DFT results

| Formula | Symmetry | Case | Functional | Remark | Result | lab value |
|---|---|---|---|---|---|---|
| GaAl2Sb3 | I-4m2 | at 1.5 GPa | DFT-HSE06 | - | computed smallest direct gap 1.458 eV | - |
| KIn$_{3}$As$_{2}$Te$_{2}$ | P$\bar{4}$m2 | - | HSE12 | - | computed smallest direct gap 1.149 eV | - |
| AuAsO$_{4}$ | C2/c | - | r2SCANh | - | computed smallest direct gap 3.291 eV | - |
| Ga2S2Te | I41md | +1.5% uniaxial strain along [100] | DFT-HSE06 | - | computed smallest direct gap 3.111 eV | - |
| CdZn$_{5}$S$_{4}$Se$_{2}$ | P3m1 | using the MgZn$_{5}$S$_{4}$Se$_{2}$ cell parameters | DD-PBE0 | - | computed smallest direct gap 2.052 eV | - |
| rhombohedral BiLi2Rb | R3m | in the RbLi2Sb lattice | DFT-HSE06 | doubtful | computed smallest direct gap 0.492 eV | - |
| PtZnGe$_{4}$N$_{4}$ | P4$_{2}$/mcm | - | DFT-HSE06 | - | computed smallest direct gap 2.580 eV | - |
| B2NP | Pmc21 | - | r2SCAN0 | - | computed smallest direct gap 2.748 eV | - |
| tetragonal GaAsS4 | I-4 | in the InAsS4 lattice | TM | - | computed smallest direct gap 2.255 eV | - |
| LiGaC | F-43m | - | DFT-HSE06 | - | computed smallest direct gap 2.840 eV | - |
| ordered Ga$_{0.75}$Al$_{0.25}$N | P$\bar{4}$3m | +0.8% (001) biaxial strain | DFT-HSE06 | - | computed smallest direct gap 3.527 eV | Ga0.75Al0.25N (alloy, P63mc): band gap = 3.95 eV (film, 106 nm, 300 K, spectroscopic ellipsometry) |
| alpha-As2Te3 | C2/m | -4.5% uniaxial strain along [001] | HSE06+D3(BJ) | - | computed smallest direct gap 0.712 eV; energy relative to the unstrained cell 8.139 meV/atom; uniaxial stress, positive in tension -2.116 GPa | unstrained As2Te3 (monoclinic, C2/m): band gap = 1.0 eV (0 K) |
| SiGe | P63mc | - | evGW0@r2SCAN | - | computed smallest direct gap 1.522 eV | - |
| FrRb$_{2}$TaO$_{4}$ | I$\bar{4}$2m | -2% (001) biaxial strain | DFT-PBEsol | - | computed smallest direct gap 3.364 eV | - |
| Sr$_{2}$Hf$_{3}$O$_{8}$ | C2/m | P = 3 GPa | GW (G₀W₀@HSE06) | - | computed smallest direct gap 6.894 eV | - |
| InGa$_{2}$Al$_{2}$P$_{5}$ | Imm2 | - | DFT-HSE06 | - | computed smallest direct gap 2.145 eV | - |